DFT results

Cs2UBr6 [Fm-3m], (111) surface, 6.4 Å film
functional: HSE06 hybrid DFT
largest local spin magnetic moment μ_spin: 2.046 μ_B

NiPtO3 [R-3], F substituting for O, on 1 of 24 sublattice sites
functional: HSE06 hybrid DFT
remark: not the ground state
largest local spin magnetic moment μ_spin: 1.728 μ_B

FeBiO4 [I4_1md], (110) surface plane, 4.8 Å thick
functional: GGA-PBEsol
largest local spin magnetic moment μ_spin: 1.967 μ_B

manganese antimonate [P-31m]
functional: HSE06 hybrid DFT
largest local spin magnetic moment μ_spin: 4.531 μ_B
experiment: MnSb2O6 (P321): ordered moment 4.12 μB (for Mn, 6 K, neutron powder diffraction)

GdPdBi, (110) surface slab, approximately 12 Å thick, with Y on the outermost Gd sites
functional: HSE06 hybrid DFT
largest local spin magnetic moment μ_spin: 7.054 μ_B

cesium hexafluoroosmate(V) [R-3m]
functional: mBEEF
largest local spin magnetic moment μ_spin: 2.269 μ_B

Al6PAs5 [Cm], neutral Al antisite on the As site (site 2 of 3), calculated in a cell of 36 atoms
functional: rSCAN
largest local spin magnetic moment μ_spin: 0.169 μ_B

UNI [P4/nmm]
functional: LDA+U
largest local spin magnetic moment μ_spin: 2.001 μ_B

BiCrS3 [P-1]
functional: DFT-LDA
largest local spin magnetic moment μ_spin: 2.921 μ_B

AgTlRhF6 [P312]
functional: HSE06 hybrid DFT
largest local spin magnetic moment μ_spin: 0.759 μ_B

MnAt2 [C2/m]
functional: r²SCAN+rVV10
largest local spin magnetic moment μ_spin: 4.634 μ_B

niobium oxytriiodide [C2], Mo substituting for Nb, on 1 of 6 sublattice sites
functional: r2SCAN meta-GGA
remark: doubtful: the result may have an error that comes from the set-up or the analysis
largest local spin magnetic moment μ_spin: 0.475 μ_B

SrCuCo2F8 [Cmmm]
functional: MVS
largest local spin magnetic moment μ_spin: 2.892 μ_B

cotunnite-type manganese(II) fluoride, (001) surface plane, 10.3 Å thick
functional: r2SCAN meta-GGA
remark: not the ground state
largest local spin magnetic moment μ_spin: 4.414 μ_B

neodymium tritelluride [Cmcm], ultrathin sheet, 1L
functional: HSE06+D3(BJ)
largest local spin magnetic moment μ_spin: 2.875 μ_B

Fe2Pd5 [C2/c], (001) surface, 7.0 Å film
functional: HISS
remark: doubtful: the result may have an error that comes from the set-up or the analysis
largest local spin magnetic moment μ_spin: 3.587 μ_B

zinc-blende SiGe [F-43m], Li substituting for Si, 1 in 27
functional: HSE12s
largest local spin magnetic moment μ_spin: 0.255 μ_B

Ruddlesden–Popper bilayer strontium ruthenate [Ccce], Bi substituting for Ru, on 1 of 8 sublattice sites
functional: HSE06 hybrid DFT
largest local spin magnetic moment μ_spin: 1.324 μ_B

CuSO3 [C2/m]
functional: TM
largest local spin magnetic moment μ_spin: 0.550 μ_B

SrAgCrSe3 [P2_1/m]
functional: r2SCAN meta-GGA
largest local spin magnetic moment μ_spin: 3.108 μ_B

barium metatantalate [C2/m], W substituting for Ta, on 1 of 12 sublattice sites
functional: r2SCAN meta-GGA
remark: doubtful: two programs disagree under PBEsol
largest local spin magnetic moment μ_spin: 0.416 μ_B

SrNi2F6 [P-31m]
functional: WC
largest local spin magnetic moment μ_spin: 1.681 μ_B

MgCeNi4 [F-43m]
functional: r2SCAN meta-GGA
remark: doubtful: the moment doesn't fit the electron count, so bands are partly filled on this k-mesh
largest local spin magnetic moment μ_spin: 0.125 μ_B

Pd5Ni [P4/mmm], (110) surface plane, 3.8 Å thick
functional: HISS
largest local spin magnetic moment μ_spin: 1.615 μ_B

Na2OsRuF12 [C2]
functional: r2SCAN meta-GGA
largest local spin magnetic moment μ_spin: 2.281 μ_B

KLaFe2O6 [P4/mmm], neutral K antisite on the La site, calculated in a cell of 40 atoms
functional: HISS
largest local spin magnetic moment μ_spin: 3.661 μ_B

Pb2FeNbO6 [Fm-3m]
functional: PBEsol+SOC
largest local spin magnetic moment μ_spin: 3.937 μ_B
largest absolute orbital contribution to an atom's magnetic moment: 0.024 μ_B
experiment: PbFe0.5Nb0.5O3 (alloy, rhombohedral perovskite, R3): ordered moment 2.55 μB (polycrystal, for Fe, 4.2 K, neutron diffraction)

YIr2O6 [P-31m]
functional: r2SCAN meta-GGA
remark: not the ground state
largest local spin magnetic moment μ_spin: 0.747 μ_B
density of states N(E) averaged over approximately EF ± 0.2 eV: 0.211 states/eV per atom
spin polarization P close to the Fermi level: -84.53 %

NaMnSi2O6 [C2/c], (001) surface plane, 10.4 Å thick
functional: HISS
largest local spin magnetic moment μ_spin: 3.475 μ_B

beta-germanium nitride [P6_3/m], Ta substituting for Ge, on 1 of 12 sublattice sites
functional: r2SCAN meta-GGA
remark: doubtful
largest local spin magnetic moment μ_spin: 0.330 μ_B

MoGaO3 [C2/c]
functional: HSE06 hybrid DFT
remark: not the ground state
largest local spin magnetic moment μ_spin: 2.517 μ_B

chromium sulfide chloride [Pmmn]
functional: r2SCAN meta-GGA
largest local spin magnetic moment μ_spin: 3.043 μ_B